tetragonal Sr2Cu2ZnO2S2 (I4/mmm)
functional: HSEsol
theoretical energy gap: 2.31 eV
measured: band gap = 2.5 eV

orthorhombic Bi2FeS4 (Pnma)
functional: HSE06
theoretical energy gap: 1.91 eV

trigonal AlVO4 (aluminium vanadate) (P3_121)
functional: r²SCAN
theoretical energy gap: 3.99 eV

tetragonal Fe5GaGe2 (I4/mmm)
functional: r²SCAN
theoretical energy gap: 0.00 eV

triclinic CeHf7O16 (P1)
functional: HSE06
theoretical energy gap: 3.72 eV

orthorhombic CaFeOSe (Pnma)
functional: HSE06
theoretical energy gap: 3.05 eV
measured: optical gap = 1.83 eV (taking the gap as indirect, at room temperature, by optical absorption, on a single crystal)

orthorhombic Rb2Pt(CN)4 (rubidium tetracyanoplatinate(II)) (Imma)
functional: HSE06
theoretical energy gap: 3.82 eV

Cd2Zn2TeS3 (C2)
functional: HSE06
theoretical energy gap: 2.15 eV

orthorhombic Zr3N4 (zirconium(IV) nitride) (Pnma)
functional: HSE06
theoretical energy gap: 1.98 eV
measured: band gap = 1.8 eV (optical absorption)

rhombohedral ordered Cd0.8Zn0.2Te (R3m)
functional: r²SCAN
theoretical energy gap: 1.14 eV
measured: Cd0.8Zn0.2Te (alloy, F-43m): band gap = 1.57 eV (300 K, optical transmission cut-on)

CdAs2 (I4122)
functional: HSE06
theoretical energy gap: 0.93 eV
measured: band gap = 1.0 eV (approximate value, crystalline)

wolframite indium niobate
functional: HSE06
theoretical energy gap: 4.84 eV

rhombohedral HgGaSbTe (R3m)
functional: HSE06+D3
theoretical energy gap: 0.43 eV

orthorhombic CaBeO2 (P2_12_12_1)
functional: HSE06
theoretical energy gap: 7.15 eV

monoclinic RuAsP (P2/m)
functional: G0W0 with spin-orbit coupling
theoretical energy gap: 0.67 eV
measured: RuAsP (phase not stated): band gap = 0.8 eV

triclinic MgS2O7 (magnesium pyrosulfate) (P-1)
functional: HSE06
theoretical energy gap: 7.87 eV

rhombohedral Ca3Nb4O12F2 (R-3m)
functional: HSE06
theoretical energy gap: 4.21 eV

cubic strontium chloride
functional: r²SCAN
theoretical energy gap: 5.94 eV
measured: band gap = 7.5 eV

NaH3Se2O6 (P21/c)
functional: HSE06
theoretical energy gap: 5.72 eV
measured: optical gap = 4.9 eV (single crystal, 298 K, approximate value, optical absorption edge)

4H-PbI2 (P63mc)
functional: an optimally tuned hybrid with spin-orbit coupling
theoretical energy gap: 2.55 eV
measured: PbI2 (P63mc): band gap = 2.54 eV (nanostructure, 6 nm, 4 K, band-edge exciton photoluminescence peak wavelength)

orthorhombic Cs2Cu2ZrS4 (C222)
functional: HSE06
theoretical energy gap: 3.02 eV

rhombohedral Zn3In2F8 (R-3m)
functional: DD-r2SCANH with spin-orbit coupling
theoretical energy gap: 4.80 eV

monoclinic Sr3CaTi4O12 (C2)
functional: HSE06
theoretical energy gap: 3.68 eV

monoclinic PbCu2CdTe3S (Cm)
functional: HSE06
theoretical energy gap: 0.00 eV